Calculated properties

According to DFT-PBEsol, ordered Cd₀.₅Zn₀.₅S [P-4m2, #115] (1.5 GPa) (remark: without LO-TO splitting) has a highest zone-center phonon frequency of 315 cm-1.

According to GFN1-xTB (tight binding), lonsdaleite silicon (remark: without LO-TO splitting) has a highest zone-center phonon frequency of 439 cm-1. Measurements on it find a highest zone-centre phonon of 516 cm⁻¹ (4-layer polytype, powder, Raman at room temperature).

According to MACE-MPA-0 (machine-learned potential), CaF2 [Fm-3m] (+1% uniaxial strain along [001]) (remark: without LO-TO splitting) has a highest zone-center phonon frequency of 289 cm-1. Experiment gives unstrained CaF2 (fluorite, Fm-3m) a highest zone-centre phonon of 323 cm⁻¹ (single crystal, 300 K, Raman spectroscopy).

At the DFT-PBEsol level, Th3Si2 [P4/mbm] (remark: without LO-TO splitting) shows a highest zone-center phonon frequency of 345 cm-1.

At the RPBE level, gallium (Ga) [Cmce, #64] (remark: without LO-TO splitting) shows a highest zone-center phonon frequency of 217 cm-1. In experiments on it, the highest zone-centre phonon is 246 cm⁻¹ (Raman scattering).

At the PET-OMat-S (machine-learned potential) level, CuGaO2 [Pna21] (-0.5% biaxial strain in the (100) plane) (remark: without LO-TO splitting) shows a highest zone-center phonon frequency of 657 cm-1. As measured, unstrained CuGaO2 (rhombohedral delafossite, R-3m) has a highest zone-centre phonon of 729 cm⁻¹ (Raman spectroscopy).

According to DFT (r2SCAN), ZrCoBi [F-43m] (remark: without LO-TO splitting) has a highest zone-center phonon frequency of 218 cm-1.

According to SevenNet-0 (machine-learned potential), PbGe₄Si₇ [Cm, #8] (remark: without LO-TO splitting) has a highest zone-center phonon frequency of 411 cm-1.

At the DFT-PBEsol level, NbAs [I41md] (-1.2% biaxial strain in the (001) plane) (remark: without LO-TO splitting) shows a highest zone-center phonon frequency of 280 cm-1. When unstrained NbAs (non-centrosymmetric body-centred tetragonal (NbAs type), I41md) is measured, the highest zone-centre phonon is 268.2 cm⁻¹ (single crystal, 300 K, polarized micro-Raman).

At the DFT-PBEsol level, Sc₃InAlN₅ [Cm, #8] (using the Sc₃GaAlN₅ cell parameters) (remark: without LO-TO splitting) shows a highest zone-center phonon frequency of 682 cm-1.

At the MACE-MPA-0 (machine-learned potential) level, breithauptite (nickel antimonide) (ε_[0001] = +2%, uniaxial) (remark: without LO-TO splitting) shows a highest zone-center phonon frequency of 225 cm-1.

At the rigid-ion Morse (force field) level, Zn₄SnSiO₈ [I-4, #82] (remark: without LO-TO splitting) shows a highest zone-center phonon frequency of 846 cm-1.

At the PET-OMat-S (machine-learned potential) level, ordered Cd₀.₅Zn₀.₅Se [P-4m2, #115] (remark: without LO-TO splitting) shows a highest zone-center phonon frequency of 185 cm-1.

According to PET-OMat-S (machine-learned potential), SrRuNO₂ [P4/mmm, #123] (remark: without LO-TO splitting) has a highest zone-center phonon frequency of 568 cm-1.

According to Stillinger-Weber (force field), CdZnSeTe [P3m1, #156] (+2.4% strain along [11-20], no Poisson relaxation) (remark: without LO-TO splitting) has a highest zone-center phonon frequency of 295 cm-1.

According to MACE-MPA-0 (machine-learned potential), ordered W₀.₅Mo₀.₅Al₅ [P312, #149] (remark: without LO-TO splitting) has a highest zone-center phonon frequency of 325 cm-1.